DFT results

| Compound | Symmetry | System | experiment | Functional | Remark | Result |
|---|---|---|---|---|---|---|
| Mg₄In₄Al | Cm | - | - | PET-OMAD-S (machine-learned potential) | - | mean atomic volume 22.2 Å³ per atom |
| β-lithium orthophosphate | - | - | refractive index = 1.566 (at 589 nm, greatest principal value, optical mineralogy) | G0W0+BSE | - | binding energy of the lowest Q = 0 exciton 1.361 eV; 589 nm refractive index with excitonic contributions included 1.606 |
| GaAl₅As₆ | Pmm2 | +2.4% biaxial strain in the (001) plane | - | HSE06@PBE | - | calculated energy band gap 1.79 eV |
| WCo2Ni | P4/mmm | - | - | vdW-DF-C09 | - | mean atomic volume 11.4 Å³ per atom |
| Ti₃Sn | Pm3̄m | +1.6% biaxial strain in the (001) plane, other dimensions held | - | HSE06 | doubtful: the average over energy may be far from the value at the Fermi level itself, and can even change the other way | mean density of states in a window of roughly ±0.2 eV centred on E_F 0.853 states/eV per atom |
| Ti2TaMoC3 | P1 | - | - | PET-MAD-S 1.6 (machine-learned potential) | - | relative energy taking the P1̄ atomic ordering with 80% unlike-species pairs as zero -3.673 meV per atom |
| WCu3 | Immm | - | - | r2SCAN | - | mean atomic volume 12.6 Å³ per atom |
| Ti₅WPt₄ | P4/mmm | - | - | r2SCAN | - | mean density of states in a window of roughly ±0.2 eV centred on E_F 1.003 states/eV per atom |
| PtTaS₂Se₂ | C2/m | - | - | r²SCAN+D3(BJ) | - | density ρ 7.846 g/cc; average nearest-neighbor distance 2.466 Å; cell parameter a 13.02 Å; b-axis length 3.562 Å; unit-cell parameter c 6.141 Å; β (conventional cell) 117.2 degrees |
| In₂B₂As₃Sb | Fmm2 | at 2 GPa | - | r2SCAN | - | maximum distance from B to its first-shell neighbors 2.352 Å; volumetric strain -2.470 % |
| Sc₃BiSeO₅ | P2₁/m | - | - | r2SCAN | doubtful | electron band mass 1.06 m_0 |
| BaSc₂Te₄O₁₂ | P1̄ | -2.4% uniaxial strain along [100] | - | r2SCAN | - | mean atomic volume 16.9 Å³ per atom |